{"formula": "demicheleite-(Br) (BiSBr)", "sg": "Pnma", "xc": "r2SCAN+D3(BJ)", "length of lattice vector a [Å]": 8.236, "b-axis length [Å]": 4.059, "cell parameter along the c axis [Å]": 9.856, "theoretical density [g/cm³]": 6.469, "average distance from each atom to its closest neighbor [Å]": 2.748, "min. S–1NN distance [Å]": 2.606, "expt.": "a = 8.02, b = 4.01, c = 9.7 Å (diffraction, on the paper's own axes), density 6.83 g/cm³ (298 K, X-ray)"}